Compound  Symmetry  System  Method  Remark  Result  measured
Y3Zn4Ga4  C2/m  -  hybrid DFT (HSE06)  -  density of electronic states g(E) within roughly 0.4 eV on either side of the Fermi level 0.199 states/eV per atom  -
Ti2Cr2C3  C2/m  -  SevenNet-0 (machine-learned potential)  -  bulk elastic modulus 162 GPa  -
Mg$_3$NiIn$_3$Ge$_2$(10-10) slab  #189  6.3 Å film  hybrid DFT (HSE06)  -  workfunction 4.25 eV  -
Sc$_2$AlNbO$_7$  #8  neutral antisite Nb on the Sc sublattice, 33-atom cell  DFT (PBEsol)  -  net μ$_{spin}$ per cell 2 μB; highest spin magnetic moment among all atomic sites 0.793 μB  -
LaLuW$_2$O$_8$  #5  -  WC  -  density of electronic states g(E) within roughly 0.4 eV on either side of the Fermi level 0.424 states/eV per atom  -
Pb2SnS3  Immm  (100) surface, 6.2 Å film  DFT (LDA)  -  workfunction 4.30 eV  -
LaIrGe$_2$  -  thin film exposing the (001) face, about 9 Å thick  hybrid DFT (HSE06)  -  workfunction 4.13 eV  -
MnCoPt$_6$  #123  neutral Co vacancy defect, 32-atom cell  DFT (r2SCAN)  not the ground state; doubtful  net μ$_{spin}$ per cell 28.8 μB  -
A15 Ta  -  -  PET-OMAD-S (machine-learned potential)  -  volume 18.0 Å³/atom  Ta (P-421m): volume 18.41 Å³/atom (diffraction)
AlGeTe3  P-31m  sheet, 2 layers  vdW-DF-cx  -  IP 5.35 eV  -
CdIn$_4$Sb$_4$S(11-20) slab  #160  4.5 Å film  DFT (r2SCAN)  -  CBM depth below vacuum 3.64 eV  -
Cd$_2$ZnS$_3$  #8  P at the S position (site 5 of 6), 1 in 18  hybrid DFT (HSE06)  -  calculated max. energy gap near E$_F$ 1.270 eV; calculated energy separation between the highest filled and lowest empty states 0.873 eV; net μ$_{spin}$ per cell 1 μB; highest spin magnetic moment among all atomic sites 0.391 μB  -
LaSbO$_4$(001) slab  #88  11.6 Å film  DFT (PBEsol)  -  CBM depth below vacuum 4.42 eV  -
Ag2In2STeSe2  C2  -  PET-OMat-S (machine-learned potential)  -  bulk elastic modulus 42 GPa  -
ordered Sn$_{0.25}$Si$_{0.25}$Ge$_{0.5}$  #6  neutral Ge vacancy defect (next to 2 Si and 2 Sn), 32-atom cell, from the pure elements  BEEF-vdW  doubtful: it includes the strain energy of another functional's geometry  defect formation enthalpy ΔH$_f$ 1.20 eV  -
RuAgF$_6$  #163  -  optB88-vdW  -  calculated max. energy gap near E$_F$ 0.582 eV; calculated energy separation between the highest filled and lowest empty states 0.582 eV  -